CuAu-ordered CuAlS$_2$ | MS-B86bl | volume: 19 Å³ per atom; vs lab value: CuAlS2 (I-42d): volume 18.38 Å³/atom (diffraction)
Rh$_4$Ni in #87, at 5 GPa | DFT-r2SCAN | volume: 13 Å³ per atom
BaScSe$_2$ in #166 | PET-OMat-S (machine-learned potential) | volume: 27 Å³ per atom
IrRh$_5$Ni$_3$ in #157 | DFT-PBEsol | volume: 13 Å³ per atom
LaY$_3$Sb$_2$Se$_2$ in #6, biaxially strained by -0.5% in the (100) plane | PET-OMAD-S (machine-learned potential) | volume: 27 Å³ per atom
tetragonal RbK2TeH in P4/mmm | DFT (LDA) | volume: 29 Å³ per atom
Hf$_3$Si$_2$ in #127, biaxially strained by +1% in the (001) plane | DFT-PBEsol | volume: 18 Å³ per atom
Ti$_4$AlSiN$_2$ in #187 | DFT-r2SCAN | volume: 13 Å³ per atom
InSBr in Pmn21 | optB88-vdW | volume: 30 Å³ per atom
PtCu in #221 | DFT-r2SCAN | volume: 13 Å³ per atom
SnPdTe$_3$S in #8 | BEEF-vdW | volume: 27 Å³ per atom
ilmenite-type MgGeO3 in R-3 | DFT-HSE06 | volume: 10 Å³ per atom; vs lab value: volume 9.67 Å³/atom (diffraction)
Ti$_3$Mg$_2$ in #166 | EAM (force field) | volume: 19 Å³ per atom
Pb$_2$SnSe$_3$ in #71 | DFT (LDA) | volume: 27 Å³ per atom
InGeSb in #8 | DFT (LDA) | volume: 23 Å³ per atom
Hf$_2$TiN$_2$ in #166 | DFT-HSE06 | volume: 13 Å³ per atom
Zr$_5$Mo in #12, biaxially strained by +2.4% in the (001) plane | DFT-HSE06 | volume: 23 Å³ per atom
Sc$_2$Al$_2$AsS$_3$ in #44 | DFT-HSE06 | volume: 18 Å³ per atom
SnGeSi$_4$ in #156, +1.6% axial strain in the [0001] direction | PET-MAD-S 1.6 (machine-learned potential) | volume: 23 Å³ per atom
BaPt$_2$BAs in #107 | optB86b-vdW | volume: 20 Å³ per atom
MgHfO$_3$ in #63 | DFT (LDA) | volume: 11 Å³ per atom
ZnHg3Se2STe in Pm | DFT-HSE06 | volume: 28 Å³ per atom
BaTaNbO$_6$ in #8, -0.75% axial strain in the [001] direction | DFT-PBEsol | volume: 15 Å³ per atom
CdZn$_5$S$_5$Se in #156 | DFT-PBEsol | volume: 21 Å³ per atom
ScInN$_2$ in #115 | SevenNet-l3i5 (machine-learned potential) | volume: 15 Å³ per atom
Ba$_3$BeN$_2$S in #123 | DFT-PBEsol | volume: 23 Å³ per atom
FeCoAl2 in Fm-3m, at 15 GPa | BEEF-vdW | volume: 11 Å³ per atom
ZrAuInSn in Pmmm | DFT-r2SCAN | volume: 21 Å³ per atom
In$_2$AlN$_3$ in #164, biaxially strained by -0.8% in the (0001) plane | DFT-r2SCAN | volume: 11 Å³ per atom
monoclinic CsAuBr2 in C2/m | DFT-HSE06 | volume: 58 Å³ per atom
PdAu2InSb2 in P-4m2 | PET-OMat-S (machine-learned potential) | volume: 24 Å³ per atom
BaPt4In in F-43m | optB86b-vdW | volume: 20 Å³ per atom